First-principles data

r²SCAN+D3(BJ) run on 2H-S2Sn, shear strain of +0.75% between the [1-100] and [0001] directions (remark: without LO-TO splitting) finished: highest Γ-point phonon frequency = 345 cm^-1 [observed: unstrained S2Sn (P-3m1): highest zone-centre phonon 339 cm⁻¹ (single crystal, room-temperature far-infrared reflectivity)]
DFT (PBEsol) run on tetragonal Rh3ScY2 [P4/mmm] (remark: without LO-TO splitting) finished: highest Γ-point phonon frequency = 268 cm^-1
r²SCAN+D3(BJ) run on CdI2-type Te2V, ε_biax = -1.5% in the (0001) plane (remark: without LO-TO splitting) finished: highest Γ-point phonon frequency = 271 cm^-1
vdW-DF2 run on hexagonal BaO [P6_3/mmc] (remark: without LO-TO splitting) finished: highest Γ-point phonon frequency = 270 cm^-1 [observed: BaO (Fm-3m): highest zone-centre phonon 146 cm⁻¹ (infrared TO mode)]
PET-MAD-S 1.6 (machine-learned potential) run on tetragonal AuCuPd4 [P4/mmm] (remark: without LO-TO splitting) finished: highest Γ-point phonon frequency = 225 cm^-1
DFT (r2SCAN) run on tetragonal HgNa2S4Si [I-42m], using the Ag2HgSiS4 cell parameters (remark: without LO-TO splitting) finished: highest Γ-point phonon frequency = 545 cm^-1
DFT (r2SCAN) run on MgAgAs-type GePtTi, ε_biax = +1.6% in the (001) plane (remark: without LO-TO splitting) finished: highest Γ-point phonon frequency = 251 cm^-1
rev-vdW-DF2 run on delafossite CuLaO2, ε_biax = +1.2% in the (0001) plane (remark: without LO-TO splitting) finished: highest Γ-point phonon frequency = 625 cm^-1 [observed: unstrained CuLaO2 (3-layer polytype, R-3m): highest zone-centre phonon 652 cm⁻¹ (powder, Raman)]
DFT (r2SCAN) run on rhombohedral AuCs3K2Sb2 [R-3m], +2.4% biaxial strain in (0001), no Poisson relaxation (remark: without LO-TO splitting) finished: highest Γ-point phonon frequency = 160 cm^-1
DFT (PBEsol) run on MnPdCuGe2 [I-4m2] (remark: without LO-TO splitting) finished: highest Γ-point phonon frequency = 325 cm^-1
r²SCAN+rVV10 run on monoclinic PtS2SeSn [C2/m], ε_biax = -0.75% in the (010) plane (remark: without LO-TO splitting) finished: highest Γ-point phonon frequency = 381 cm^-1
hybrid DFT (HSE06) run on BaSrMg2 [P4/mmm] (remark: without LO-TO splitting) finished: highest Γ-point phonon frequency = 157 cm^-1
hybrid DFT (HSE06) run on rhombohedral In2O6Zn3 [R3m], ε_biax = +3% in the (0001) plane (remark: without LO-TO splitting) finished: highest Γ-point phonon frequency = 623 cm^-1
SevenNet-0+D3(BJ) (machine-learned potential) run on Bi3AsSe6 [R3m] (remark: without LO-TO splitting) finished: highest Γ-point phonon frequency = 184 cm^-1
MACE-MPA-0+D3(BJ) (machine-learned potential) run on tetragonal O6ScTaZr [P4_2nm], ε_biax = +1.2% in the (001) plane (remark: without LO-TO splitting) finished: highest Γ-point phonon frequency = 789 cm^-1
PET-OMat-S (machine-learned potential) run on Ti3SnO8 [P-43m] (remark: without LO-TO splitting) finished: highest Γ-point phonon frequency = 741 cm^-1
DFT (PBEsol) run on GaIn3As4 [P2/m] (remark: without LO-TO splitting) finished: highest Γ-point phonon frequency = 189 cm^-1
HSE06+D3 run on SO2 [Aea2], at 2 GPa (remark: without LO-TO splitting) finished: highest Γ-point phonon frequency = 1345 cm^-1 [observed: SO2 (Aea2) at ambient pressure: highest zone-centre phonon 1322 cm⁻¹ (infrared absorption)]
DFT (PBEsol) run on monoclinic Al3As3GaSb [Cm] (remark: without LO-TO splitting) finished: highest Γ-point phonon frequency = 355 cm^-1
DFT (r2SCAN) run on orthorhombic AlNbO4 [Pnc2], uniaxial strain ∥ [100]: +2.4%, transverse dimensions constant (remark: without LO-TO splitting) finished: highest Γ-point phonon frequency = 861 cm^-1
PBEsol+D3(BJ)-ATM run on cubic Br3PSr3 [Pm-3m] (remark: without LO-TO splitting) finished: highest Γ-point phonon frequency = 204 cm^-1
DFT (PBEsol) run on tetragonal AsLaRh [I4_1md] (remark: without LO-TO splitting) finished: highest Γ-point phonon frequency = 255 cm^-1
GFN1-xTB (tight binding) run on rock-salt GaN [Fm-3m], ε_biax = +1.5% in the (110) plane (remark: without LO-TO splitting) finished: highest Γ-point phonon frequency = 102 cm^-1 [observed: unstrained GaN (F-43m): highest zone-centre phonon 552 cm⁻¹]
DFT (PBEsol) run on monoclinic Ga3NbV2 [C2/m] (remark: without LO-TO splitting) finished: highest Γ-point phonon frequency = 274 cm^-1